DFT results

tetragonal V5MnSi2 (#115), +1.5% axial strain in the [001] direction by mBEEF → calculated band gap 0.00 eV
Ag2SnSTe2 (P3m1) by DFT-HSE06 → calculated band gap 0.00 eV
rhombohedral Te2As2Se (#166) by r²SCAN+D3(BJ) → calculated band gap 0.60 eV; vs experiment: Te2As2Se (amorphous): optical gap = 0.83 eV (298 K, photon energy where absorption coefficient is about 8 cm-1, optical transmission)
rhombohedral Sb2Se2Te (#166), -2% axial strain in the [0001] direction by B3LYP+SOC → calculated band gap 0.85 eV
CrSn12 (Im-3) by HSE12s → calculated band gap 0.00 eV
monoclinic HfZrVTe6 (#8), collinear AFM, moments changing sign from one (010) plane to the next by HSEsol → calculated band gap 0.00 eV
MnCO3 (P2/c), spins parallel by SCAN0 → calculated band gap 5.93 eV
trigonal InBAs2 (#156) by DFT-PBEsol → calculated band gap 0.00 eV
orthorhombic NiCuAl (#74) by rVV10 → calculated band gap 0.00 eV
orthorhombic YGa (#63), +2% axial strain in the [100] direction by BEEF-vdW → calculated band gap 0.00 eV
HfTi7O16 (P1), -1% uniaxial strain along [001] by GW (G0W0 from r²SCAN) → calculated band gap 3.86 eV
trigonal Nb3TeI7 (#156) by HSE06+D3(BJ) → calculated band gap 1.20 eV
orthorhombic Cs2UO4 (#65), +1% axial strain in the [100] direction by DFT-HSE06 → calculated band gap 3.92 eV
MoBr3 (Pm-3m) by WC (remark: not the ground state; doubtful: the result may owe much to the strain of another method's geometry) → calculated band gap 0.00 eV
RuF2I2 (Cmmm) by DFT (LDA) (remark: not the ground state) → calculated band gap 0.00 eV
monoclinic MnRuSi2 (#4) by DFT-PBEsol → calculated band gap 0.00 eV
Cu2Ag3Sn (Cmmm) by DFT-HSE06 → calculated band gap 0.00 eV
rhombohedral KScBi2O6 (#146), R3 atomic arrangement with 50% mixed pairs by sX-LDA → calculated band gap 2.06 eV
rhombohedral Y4Ti3O12 (#148), in the La4Ti3O12 lattice by DD-RSH-CAM → calculated band gap 5.12 eV
rhombohedral CdZn4S2Se3 (#160), +2.4% (0001) biaxial strain, out-of-plane dimension fixed by DFT-HSE06 → calculated band gap 2.19 eV
Nb2Cu3 (I4/mmm) by PBEsol+DMFT → calculated band gap 0.00 eV
rhombohedral GeP (#166) by rev-vdW-DF2 → calculated band gap 0.00 eV; vs experiment: GeP (C2/m): band gap = 0.9 eV
monoclinic CoPt2Ni8 (#12), (010)-plane biaxial strain: -1% by PBEsol+SOC → calculated band gap 0.00 eV
rhombohedral Ag2O (#166), (0001)-plane biaxial strain: +1.2% by DFT-PBEsol → calculated band gap 0.00 eV; vs experiment: Ag2O (Pn-3m): optical gap = 1.34 eV (roughly, from a Tauc plot that assumes an indirect gap, at an unstated temperature, by diffuse reflectance, on a powder)